Formula, Symmetry, System, Functional, Remark, Result, expt.
Ti3Mn2Si3, P6_3/mcm, -, DFT (r2SCAN), -, formation energy -0.66 eV atom⁻¹, -
SrTh3RuS3, Pm-3m, -, r2SCAN+rVV10, -, theoretical density 8.38 g/cm3; signed distance to the hull of all other phases (positive above) 77 meV atom⁻¹; atomization energy per atom 6.33 eV atom⁻¹; DOS(EF) 1.09 per eV per atom, -
Ti2OTe2(001) surface, I4/mmm, -, DFT (r2SCAN), -, ionization energy 5.11 eV, -
BaTi3O7, C2/m, (40-1) surface, DFT (r2SCAN), -, ionization energy 7.19 eV, -
BaIn2O4, Fd-3m, -, hybrid DFT (HSE06), -, computed band gap Eg 3.10 eV, "BaIn2O4 (monoclinic, P21/c): band gap = 2.8 eV (powder, diffuse reflectance)"
KNaSb2F10, P1, -, r2SCAN+rVV10, -, theoretical density 3.72 g/cm3; signed distance to the hull of all other phases (positive above) 39 meV atom⁻¹; atomization energy per atom 3.91 eV atom⁻¹, -
PtSn2O6, P4_2/mnm, -, r2SCAN+rVV10, -, formation energy -1.51 eV atom⁻¹, -
CuAl2PN4, I-4, -, r2SCAN+rVV10, -, theoretical density 4.30 g/cm3; signed distance to the hull of all other phases (positive above) 62 meV atom⁻¹; atomization energy per atom 5.29 eV atom⁻¹, -
LiBaScS3, Cmcm, -, DFT (r2SCAN), -, rigidity modulus 37 GPa; E 92 GPa, -
K3Sr16Sm5As2S22, Immm, -, hybrid DFT (HSE06), 4f levels left out, computed band gap Eg 1.90 eV, -
Cu3MgCdIn3Si4S16, P-4, -, DFT (r2SCAN), -, formation energy -0.78 eV atom⁻¹, -
Ra2InSb2F, P-4m2, -, r2SCAN+rVV10, -, cell volume per atom 32.8 Å³/atom, -